First-principles data

Crystal  Space group  System  observed  Method  Remark  Result
KNbO₃  P2₁/c  -  KNbO3 (Amm2): bulk modulus 142 GPa (high-pressure X-ray diffraction)  DFT-PBEsol  -  compression modulus 43 GPa
Mg3Ni20B6  Fm-3m  (111) surface  -  DFT-r2SCAN  on the MgNi6 side of (111), next to Mg and Ni  dissociation barrier of adsorbed CO (r2SCAN) 1.94 eV; r2SCAN TS energy for CO dissociation relative to the gas-phase molecule and clean surface -0.31 eV; final-state energy for CO dissociation onto adjacent sites (r2SCAN) -1.35 eV